DFT results

[DFT (PBEsol)] B2 HfRu: mean atomic volume = 16.4 Å^3/atom [observed: volume = 16.77 Å³/atom (diffraction)]
[PET-OMat-S (machine-learned potential)] Ti (Fm-3m): mean atomic volume = 17.2 Å^3/atom [observed: Ti (P63/mmc): volume = 17.66 Å³/atom (diffraction)]
[DFT (PBEsol)] Li2Ga (Cmcm): mean atomic volume = 15.0 Å^3/atom [observed: volume = 15.83 Å³/atom (diffraction)]
[DFT (PBE)] MnNiP (Pnma): mean atomic volume = 11.4 Å^3/atom
[PET-OMat-S (machine-learned potential)] HfIn2N3 (Immm): mean atomic volume = 13.5 Å^3/atom
[PET-MAD-S 1.6 (machine-learned potential)] ZnGeN2 (P3m1): mean atomic volume = 11.5 Å^3/atom [observed: ZnGeN2 (Pna21): volume = 11.40 Å³/atom (diffraction)]
[DFT (PBEsol)] TiWO5 (Pmn2_1): mean atomic volume = 13.1 Å^3/atom
[rigid-ion Morse (force field)] Mg2TiGeO6 (R3): mean atomic volume = 10.2 Å^3/atom
[MACE-MPA-0+D3(BJ) (machine-learned potential)] ordered AlSe0.5S0.5 (R3m): mean atomic volume = 22.7 Å^3/atom
[DFT (LDA)] LuFe2B2C (Fmmm): mean atomic volume = 10.2 Å^3/atom
[DFT (PBEsol)] Ta3Si3C5 (Cm): mean atomic volume = 10.5 Å^3/atom
[DFT (r2SCAN)] AlIn3BP5 (Cm): mean atomic volume = 21.3 Å^3/atom
[DFT (LDA)] Ge4AsS2Cl (Pm): mean atomic volume = 20.4 Å^3/atom
[SevenNet-l3i5 (machine-learned potential)] Co2AlPb2 (P-3m1): mean atomic volume = 19.4 Å^3/atom
[MACE-MPA-0 (machine-learned potential)] InGaAl2O6 (Cm): mean atomic volume = 11.3 Å^3/atom
[AM05] NbW3 (Fm-3m): mean atomic volume = 16.0 Å^3/atom
[DFT (PBEsol)] MnFeNi (P3m1): mean atomic volume = 10.2 Å^3/atom
[PET-OMat-S (machine-learned potential)] ZrGe (P6_3/mmc): mean atomic volume = 21.6 Å^3/atom
[PET-OMat-S (machine-learned potential)] B2 RuAl (Pm-3m): mean atomic volume = 13.6 Å^3/atom [observed: volume = 13.39 Å³/atom (diffraction)]
[DFT (PBEsol)] GaAl2PAs2 (P3m1): mean atomic volume = 22.0 Å^3/atom
[DFT (PBE)] NaSc3HgAs4 (P-43m): mean atomic volume = 27.6 Å^3/atom
[PW91] cubic BaTiO3 (Pm-3m): mean atomic volume = 13.0 Å^3/atom [observed: volume = 12.86 Å³/atom (diffraction)]
[rigid-ion Morse (force field)] ordered Zr0.5Ti0.5O2 (P2/c): mean atomic volume = 12.8 Å^3/atom
[RPBE] HfZrNb2O8 (I-42m): mean atomic volume = 11.4 Å^3/atom
[DFT (r2SCAN)] K2AgNbS4 (Fddd): mean atomic volume = 27.9 Å^3/atom [observed: volume = 27.62 Å³/atom (diffraction)]
[DFT (PBE)] ordered Hf0.25Ti0.75O2 (Immm): mean atomic volume = 11.2 Å^3/atom
[DFT (LDA)] Bi2S3 (R-3m): mean atomic volume = 24.4 Å^3/atom [observed: Bi2S3 (Pnma): volume = 25.35 Å³/atom (diffraction)]
[DFT (PBEsol)] TiWTe8 (P422): mean atomic volume = 27.8 Å^3/atom
[DFT (PBEsol)] ordered Sn0.25Ge0.75O2 (C2): mean atomic volume = 15.4 Å^3/atom
[DFT (PBE)] YInAl10N12 (P-1): mean atomic volume = 9.5 Å^3/atom
[r2SCAN+rVV10] KNi2In9 (P6/mmm): mean atomic volume = 23.6 Å^3/atom [observed: volume = 23.64 Å³/atom (293 K, diffraction)]
[DFT (PBE)] GeSi2C2Sn (Cm): mean atomic volume = 15.5 Å^3/atom